First-principles data

formula; symmetry; system; method; remark; result; experimental value
B5P2AsBi2; C2; -; PBE0; -; calculated minimum direct energy gap 2.837 eV; -
ordered Sn0.5Ge0.25Si0.25; C2; +1.2% uniaxial strain along [100]; r²SCAN; -; "maximum first-shell bond length around silicon 2.627 Å; average Poisson strain -0.264 %"; -
NaIF2; P6_3/mmc; -; PBEsol; -; lowest optical phonon frequency at Γ (imaginary shown as negative) -64.69 cm-1; -
InAl2N3; I-4m2; -1.5% uniaxial strain along [110]; r²SCAN; -; "lowest optical phonon frequency at Γ (imaginary shown as negative) 160.8 cm-1; average κL at 300 K 99.75 W m-1 K-1; lattice thermal conductivity perpendicular to the c axis at 300 K 122.3 W m-1 K-1; direction-averaged lattice contribution to the thermal conductivity at 300 K with every element isotopically pure 100.4 W m-1 K-1"; -
Na2LiTlI4; Cmmm; -; HSE06; doubtful: it includes the strain energy of another functional's geometry; mixing enthalpy with respect to Cmmm Na3TlI4 and Cmmm Li3TlI4 -9.637 meV/atom; -
Ti2PtPdGa2; P-6m2; -; PET-OMAD-S (machine-learned potential); -; bulk modulus 157 GPa; -
Sr3Bi2Se6; R-3m; -1% uniaxial strain along [1-100]; rVV10; -; "E(ε) − E(0) 0.538 meV/atom; tension-positive uniaxial stress -0.561 GPa"; -
Ba3Al2; P-3m1; -; WC; -; volume 39 A^3/atom; -
niobium gallium carbide MAX phase; -; -0.75% biaxial strain in the (0001) plane; HSE06; -; "D(E) averaged from about 0.2 eV below to about 0.2 eV above EF 0.326 states/eV per atom; E(ε) − E(0) 1.537 meV/atom; average in-plane stress (tensile positive) -2.579 GPa"; -
RbTlBa2Cl6; R3; -; r²SCAN; -; "lowest optical phonon frequency at Γ (imaginary shown as negative) 42.13 cm-1; relative permittivity εr (electronic contribution, averaged over directions) 2.575; isotropically averaged refractive index n(λ → ∞) 1.605; linear birefringence (e-ray index minus o-ray index) -0.020"; -
Pt3Pd5; R-3m; -; EAM (force field); -; volume 15 A^3/atom; -
Ca2MnNi2; C2/m; -; LDA; -; "D(E) averaged from about 0.4 eV below to about 0.4 eV above EF 0.803 states/eV per atom; maximum local spin moment 3.215 μB"; -
As2OSeS; P1; -; LDA; doubtful: it includes the strain energy of another functional's geometry; enthalpy of formation -0.5 eV atom⁻¹; -
MgSc2Sn; P4/mmm; -; PBEsol; -; Debye temperature from elastic constants 359.6 K; -
LaRu2Si2N; I4/mmm; +1.5% uniaxial strain along [110]; PET-OMat-S (machine-learned potential); -; lowest optical phonon frequency at Γ (imaginary shown as negative) 49.85 cm-1; -
lutetium pyrosilicate; C2/m; at 8 GPa; PBE0-1/3; -; calculated VBM–CBM gap 8.3 eV; Lu2Si2O7 (C2/m) at ambient pressure: optical gap 7.15 eV (10 K, exciton peak in synchrotron VUV luminescence excitation)